DFT results

In the lab, BiCdO2Cl (P21/m) shows a = 7.588, b = 4.14, c = 6.059 Å (293 K, powder X-ray diffraction, on the paper's own axes). Within optB86b-vdW, BiCdO₂Cl in P2₁/m is found to have a lattice constant a of 6.088 Å, a lattice constant b of 4.190 Å, a lattice constant c of 7.579 Å and a cell angle β of 100.71 degrees.